Simulation summary

NaCl-type LaSb / PBEsol / formation energy -1.26 eV per atom; vs lab value: formation enthalpy = -261.1 kJ/mol (300 K, direct-reaction isoperibol calorimetry)
Mn2Co4AlSn in R-3m / HSE06 (remark: doubtful) / formation energy -0.26 eV per atom